DFT results

## CuAu-I ordered InGaAs2 (space group P-4m2), at 1.5 GPa
DFT (PBEsol) results
a-axis length: 4.115 Å
cell parameter along the c axis: 5.860 Å
volumetric mass density: 5.595 g/cc
mean nearest-neighbor separation: 2.494 Å
minimum distance from As to its nearest neighbors: 2.460 Å
longest As–X distance (X = first-shell neighbor): 2.596 Å

## monoclinic BaBiO3 (space group C2/m)
DFT (r2SCAN) results
E_f: -2.03 eV/atom

## Pb4SSe2Te (space group Pm)
rev-vdW-DF2 results
volumetric mass density: 7.891 g/cc
mean nearest-neighbor separation: 3.017 Å
a-axis length: 4.420 Å
b: 4.394 Å
cell parameter along the c axis: 12.42 Å
angle β between the conventional lattice vectors a and c: 90.04 degrees

## HfNb (space group R-3m)
DFT (PBE) results
volumetric mass density: 11.05 g/cc
mean nearest-neighbor separation: 3.056 Å
a-axis length: 3.078 Å
cell parameter along the c axis: 14.92 Å
average nearest-neighbor distance at the 12-coordinate Hf site: 3.067 Å

## Al2AsSb (space group R3m)
PET-OMAD-S (machine-learned potential) results
lowest q = 0 optical phonon frequency ν_opt (minus sign if imaginary): 59.41 1/cm

## Ge3Si (space group P3m1)
DFT (PBEsol) results
remark: without LO-TO splitting
top zone-centre optical mode: 390 1/cm

## Ta2V3C5 (space group P-6m2)
DFT (PBEsol) results
volumetric mass density: 9.555 g/cc
mean nearest-neighbor separation: 2.138 Å
a-axis length: 2.912 Å
cell parameter along the c axis: 13.60 Å
average nearest-neighbor distance at the 6-coordinate V site: 2.117 Å

## Nb4P8Pd3 (space group P-4m2), under 12 GPa pressure
rSCAN results
density of states within about 0.4 eV of the Fermi energy: 0.371 states/eV per atom

## Au2Ga3Ir2Sn3 (space group Pm)
PET-MAD-S 1.6 (machine-learned potential) results
E_f: -0.18 eV/atom

## CoFe14Ni (space group Cmmm), (001)-plane biaxial strain: +1%
DFT (PBEsol) results
density of states within about 0.4 eV of the Fermi energy: 0.917 states/eV per atom
spin polarization ratio near the Fermi energy: 1.49 %
largest local spin magnetic moment μ_spin: 2.434 μ_B
direction-averaged in-plane stress σip (positive for tension): 3.529 GPa

## MgO2Zn (space group P3m1), (0001)-plane biaxial strain: +3%
DFT (PBE) results
strain energy: 12.36 meV/atom
direction-averaged in-plane stress σip (positive for tension): 5.046 GPa

## O2SnZn (space group P4/nmm)
rev-vdW-DF2 results
volumetric mass density: 5.936 g/cc
mean nearest-neighbor separation: 2.079 Å
a-axis length: 3.887 Å
cell parameter along the c axis: 8.004 Å
average nearest-neighbor distance at the 4-coordinate Zn site: 2.020 Å

## AsBiCa2K2 (space group P4mm)
DFT (LDA) results
elastic stiffness constant C33: 37.46 GPa
elastic stiffness constant C44: 6.41 GPa
Poisson's ratio (Hill): 0.291
isotropic aggregate VP: 3.191 km s⁻¹
aggregate shear-wave velocity VS: 1.731 km s⁻¹
θD from the mean sound velocity: 176.7 K

## Ruddlesden–Popper Cl2Co2O5Sr3, (001)-plane biaxial strain: +1%
MACE-MPA-0 (machine-learned potential) results
atomic volume: 16.4 A^3/atom
lab value: unstrained Cl2Co2O5Sr3 (I4/mmm): volume 15.06 Å³/atom (diffraction)

## Ba2Cu2LaO7Tl (space group Pmm2), uniaxial strain ε = +1% along [001]
DFT (r2SCAN) results
remark: doubtful
density of states within about 0.4 eV of the Fermi energy: 0.135 states/eV per atom

## As2SnZn (space group I-42d), at the lattice parameters of ZnGeAs2
WC results
elastic stiffness constant C33: 124.1 GPa
elastic stiffness constant C44: 38.16 GPa
Poisson's ratio (Hill): 0.368
isotropic aggregate VP: 4.786 km s⁻¹
aggregate shear-wave velocity VS: 2.189 km s⁻¹
θD from the mean sound velocity: 259.1 K
lab value: unstrained As2SnZn (I-42d): transverse speed of sound 2.49 km/s; unstrained As2SnZn (chalcopyrite, I-42d): Debye temperature 271 K (calorimetric, 0 K value, low-temperature specific heat)

## Cd4Zn3S7 (space group Imm2)
PET-OMAD-S+D3(BJ) (machine-learned potential) results
G_Hill: 22.28 GPa
E_VRH: 60.44 GPa
Poisson's ratio (Hill): 0.356
isotropic aggregate VP: 4.568 km s⁻¹
aggregate shear-wave velocity VS: 2.158 km s⁻¹
θD from the mean sound velocity: 259.7 K

## AlMn2Nb (space group Fm-3m), (001)-plane biaxial strain: +1%
DFT (PBE) results
atomic volume: 13.6 A^3/atom

## CePtSi2 (space group Cmcm)
DFT (LDA) results
magnetic moment: 0.05 Bohr magnetons per atom

## wurtzite BiGa
PET-OMAD-S (machine-learned potential) results
atomic volume: 31.6 A^3/atom

## L12 FePt3 (space group Pm-3m)
DFT (PBEsol) results
remark: not the ground state; doubtful
elastic stiffness constant C11: 345.9 GPa

## O6SnSr2Zr (space group Amm2)
rigid-ion Morse (force field) results
atomic volume: 14.0 A^3/atom

## cubic BaMoO3, (110)-plane biaxial strain: +1%
vdW-DF-C09 results
strain energy: 2.729 meV/atom
direction-averaged in-plane stress σip (positive for tension): 3.310 GPa

## Hg3S8Zn5 (space group P3m1)
DFT (PBE) results
atomic volume: 22.6 A^3/atom